Calculated properties

According to vdW-DF-C09, WMoSe$_4$ (C2/m, no. 12) has an orientationally averaged effective hole mass (harmonic average) of 0.946 m0.
At the DFT-PBE level, AlInGa4P4As2 (Cm) shows an orientationally averaged effective hole mass (harmonic average) of 0.199 m0.
According to optB88-vdW, NaLi$_2$C$_3$ (Imm2, no. 44) has an orientationally averaged effective hole mass (harmonic average) of 2.717 m0.
According to DFT-PBEsol, Cs$_5$Rb$_6$NaO$_{12}$ (Pmm2, no. 25) has an orientationally averaged effective hole mass (harmonic average) of 3.623 m0.
According to rev-vdW-DF2, 2H-tungsten(IV) sulfide has an orientationally averaged effective hole mass (harmonic average) of 0.687 m0. Experimentally, WS2 (single layer, P63/mmc) has a hole mass of 0.4 m_e (monolayer, film, 110 K, ARPES).
At the optB86b-vdW level, WSSe (R3m) shows an orientationally averaged effective hole mass (harmonic average) of 0.709 m0.
At the PBE+D3(BJ) level, Bi$_4$Sb$_4$Se$_6$TeS$_5$ (Pm, no. 6) (remark: doubtful) shows an orientationally averaged effective hole mass (harmonic average) of 0.383 m0.
According to DFT-r2SCAN, Sn$_3$O$_4$ (tritin tetraoxide) (P4$_2$/mbc, no. 135) has an orientationally averaged effective hole mass (harmonic average) of 1.134 m0 and a Γ-point frequency of the computational cell's topmost phonon branch of 621.7 cm^-1.
According to DFT-PBE, Al$_4$As$_3$F$_3$ (Cm, no. 8) has an orientationally averaged effective hole mass (harmonic average) of 0.303 m0.
At the PBEsol+U level, ScCu$_2$InO$_4$ (C2/m, no. 12) (remark: doubtful) shows an orientationally averaged effective hole mass (harmonic average) of 2.886 m0.
At the DFT (LDA) level, YSc2Al2N5 (C2/m) shows an orientationally averaged effective hole mass (harmonic average) of 0.419 m0.
At the DFT-PBE level, corundum-type diindium trioxide (R$\bar{3}$c, no. 167) (remark: doubtful) shows an orientationally averaged effective hole mass (harmonic average) of 1.666 m0.
According to r2SCAN+D3(BJ), a 2D sheet of ZrSSe (C2/m, no. 12) (1-layer) (remark: doubtful) has an orientationally averaged effective hole mass (harmonic average) of 0.234 m0.
According to DFT-r2SCAN, Zr$_2$NiPtGe$_2$ (P$\bar{4}$m2, no. 115) has an orientationally averaged effective hole mass (harmonic average) of 0.491 m0.
According to DFT-PBEsol, Al$_5$GaPN$_5$ (Cm, no. 8) has an orientationally averaged effective hole mass (harmonic average) of 0.722 m0 and an excess enthalpy over a mechanical mixture of Cm Ga$_6$PN$_5$ and Cm Al$_6$PN$_5$ of -4.191 meV atom⁻¹.
According to PBEsol+D3(BJ), InAlGaN3 (Cm) (remark: doubtful) has an orientationally averaged effective hole mass (harmonic average) of 0.470 m0.
According to DFT-PBEsol, ScIn$_4$AlN$_6$ (Pm, no. 6) (remark: doubtful) has an orientationally averaged effective hole mass (harmonic average) of 0.455 m0.
At the vdW-DF-cx level, Al5P4As (Imm2) shows an orientationally averaged effective hole mass (harmonic average) of 0.450 m0.
According to DFT-PBEsol, ScGaO$_3$ (R32, no. 155) (remark: doubtful) has an orientationally averaged effective hole mass (harmonic average) of 1.412 m0.
At the DFT-PBE level, InGaScAlO$_6$ (R3, no. 146) shows an orientationally averaged effective hole mass (harmonic average) of 1.775 m0 and an excess enthalpy over a mechanical mixture of R3 InGaAl$_2$O$_6$ and R3 InGaSc$_2$O$_6$ of 3.947 meV atom⁻¹.
At the DFT-PBE level, BaSrSnTiO$_6$ (Pmm2, no. 25) (remark: doubtful) shows an orientationally averaged effective hole mass (harmonic average) of 1.134 m0.
According to DFT-r2SCAN, a 2D sheet of BN (boron nitride) (Fmm2, no. 42) (1-layer) has an orientationally averaged effective hole mass (harmonic average) of 0.658 m0.
At the DFT (LDA) level, Hf$_4$ZrS$_{10}$ (C2/m, no. 12) shows an orientationally averaged effective hole mass (harmonic average) of 0.605 m0.
At the BLYP+D3(BJ) level, Na$_6$AgAuO$_2$ (Fm$\bar{3}$m, no. 225) shows an orientationally averaged effective hole mass (harmonic average) of 0.438 m0, a Hill shear modulus of 26.63 GPa, a Hill Young's modulus E$_H$ of 65.36 GPa, a Γ-point frequency of the computational cell's topmost phonon branch of 436.1 cm^-1 and an excess enthalpy over a mechanical mixture of Pm$\bar{3}$m Na$_3$AuO and Pm$\bar{3}$m Na$_3$AgO of -0.166 meV atom⁻¹.
At the DFT-PBE level, Cd2P2O7 (C2/m) shows an orientationally averaged effective hole mass (harmonic average) of 1.652 m0.
At the DFT-PBEsol level, Pb$_5$S$_3$Te$_2$ (R$\bar{3}$m, no. 166) shows an orientationally averaged effective hole mass (harmonic average) of 0.115 m0.
At the DFT-PBE level, SnGeSi$_4$O$_{12}$ (C2, no. 5) (remark: doubtful) shows an orientationally averaged effective hole mass (harmonic average) of 3.211 m0.
According to GLLB-SC, Bi$_2$Te$_3$ (dibismuth tritelluride) (R$\bar{3}$m, no. 166) has an orientationally averaged effective hole mass (harmonic average) of 0.081 m0. Experimentally, it has a hole mass of 0.21 m_e (300 K).
At the RPBE level, Al$_4$PSbAs$_2$ (Pm, no. 6) (remark: doubtful) shows an orientationally averaged effective hole mass (harmonic average) of 0.375 m0.
According to DFT-PBEsol, InAl$_2$P$_2$As (P3m1, no. 156) has an orientationally averaged effective hole mass (harmonic average) of 0.250 m0, a Hill shear modulus of 38.59 GPa, a Hill Young's modulus E$_H$ of 98.85 GPa, a stiffness matrix element C11 of 133.8 GPa and a stiffness matrix element C12 of 49.51 GPa.
At the PW91 level, KAgBr$_2$ (P$\bar{3}$m1, no. 164) shows an orientationally averaged effective hole mass (harmonic average) of 1.157 m0.
According to DFT-r2SCAN, Mg$_2$CdZnO$_4$ (P3m1, no. 156) has an orientationally averaged effective hole mass (harmonic average) of 1.262 m0, a Hill shear modulus of 36.86 GPa, a Hill Young's modulus E$_H$ of 100.5 GPa, a stiffness matrix element C11 of 171.1 GPa and a stiffness matrix element C12 of 95.48 GPa.